DFT results

Calculations on T′-CuLa₂O₄ with r2SCAN yield a V/N of 14.4 A^3/atom. As measured, CuLa2O4 (Cmce) has a volume of 13.58 Å³/atom (diffraction).

With r2SCAN, we obtain for Ga₃MgEu₂ (space group Cm) a V/N of 23.4 A^3/atom.